DFT results

| Crystal | Space group | Functional | Calculated Eg [eV] | observed |
|---|---|---|---|---|
| YVSe4 | P-1, No. 2 | HSE06 | 1.76 | - |
| Cs2NiCrSe4 | C2/c, No. 15 | HSE06 | 1.44 | - |
| LiZnPO4·H2O | Pna21 | HSE06 | 6.22 | - |
| Y3Cu2Ge4 | C2/m | r2SCAN | 0.00 | - |
| TaTe2 | P63/mmc, No. 194 | HSE06 | 0.00 | TaTe2 (C2/m): band gap = 0 eV (metallic, no gap) |
| Ba2Hf3S8 | C2/m, No. 12 | HSE06 | 2.61 | - |
| Ba3Cr2NpO9 | P-3m1 | HSE06 | 2.73 | - |
| Ti3Au4 | I4/mmm | r2SCAN | 0.00 | - |
| Ba2Au4Sn3Ge | P-4m2, No. 115 | r2SCAN | 0.00 | - |
| Mg2NbMoO6 | R3, No. 146 | r²SCAN+U | 2.50 | - |
| La4PdAu | P4/mcc, No. 124 | r2SCAN | 0.00 | - |
| LaPtO3 | P21/m | HSE06 | 0.58 | - |